DFT results

Formula	Space group	Case	Functional	Remark	Result	measured
NaLiCdI4	P2/m	-	BLYP	doubtful: it includes the strain energy of another functional's geometry	enthalpy of formation -1.02 eV/atom	-
La2YSnN	P4/mmm	-	DFT (PBEsol)	-	lowest q = 0 optical phonon frequency ν_opt (minus sign if imaginary) 79.16 1/cm	-
BaPtZnIn	R3m	-	DFT (r2SCAN)	-	lattice constant a 4.507 Å; unit-cell parameter c 18.19 Å; theoretical density 7.982 g/cm³; ⟨dNN⟩ 2.883 Å; shortest bond length from Pt to its first coordination sphere 2.602 Å; maximum first-shell bond length around platinum 2.823 Å	-
AuSn2	C2/c	-	hybrid DFT (HSE06)	-	cell volume per atom 23.7 Å³ per atom	AuSn2 (Pbca): volume 23.88 Å³/atom (diffraction)
Rh5Ni	P4/mmm	-	AM05	-	cell volume per atom 12.9 Å³ per atom	-
ordered Cs0.5RbNa1.5Sb	R-3m	-	DFT (PBEsol)	-	C33 26.30 GPa; C44 7.43 GPa; Poisson's ratio (Hill) 0.275; vL (polycrystal) 2.513 km/s; speed of sound (shear waves, polycrystal) 1.399 km/s; Debye temperature from elastic constants 133.5 K	-
HfNb3C2N2	P3m1	-	DFT (r2SCAN)	-	near-Fermi-level density of states (DOS, window half-width ≈ 0.2 eV) 0.391 states/eV per atom	-
C16 Zr2Ni	-	-	PET-OMat-S (machine-learned potential)	-	enthalpy of formation -0.33 eV/atom	formation enthalpy -93.61 kJ/mol (298 K, direct synthesis calorimetry)
RbCl2F	P4/mmm	+0.5% uniaxial strain along [100]	DFT (r2SCAN)	-	lowest q = 0 optical phonon frequency ν_opt (minus sign if imaginary) 57.18 1/cm	-
Sb2B3P4As	R3m	on the lattice of Al2B3P4As	DFT (PBEsol)	without LO-TO splitting	highest phonon wavenumber at q = 0 (without LO–TO splitting) 849 1/cm	-
Sc3S2	R-3m	+2.25% shear strain between [11-20] and [0001]	DFT (r2SCAN)	without LO-TO splitting	highest phonon wavenumber at q = 0 (without LO–TO splitting) 340 1/cm	-
ScSi2NbO8	I-4	-	DFT (r2SCAN)	-	cell volume per atom 9.4 Å³ per atom	-
Mn3FeNi2	P4/mmm	+3% biaxial strain in the (110) plane	BLYP	doubtful: the cells may be in different spin or electronic states, so their differences needn't come from the stated change	near-Fermi-level density of states (DOS, window half-width ≈ 0.2 eV) 1.103 states/eV per atom; degree of spin polarisation around EF -9.84 %; largest atomic spin magnetic moment 3.496 μB	-
Hg3SbI3	Pm	-	DFT (PBEsol)	doubtful: the gap is so narrow that the bands may be inverted	directionally averaged hole effective mass (harmonic mean) 0.059 mₑ	-
BeZn3Te4	I-42m	-	OFR2	-	cell volume per atom 26.3 Å³ per atom	-
wurtzite gallium antimonide	P63mc	-	DFT (r2SCAN)	-	cell volume per atom 28.8 Å³ per atom	-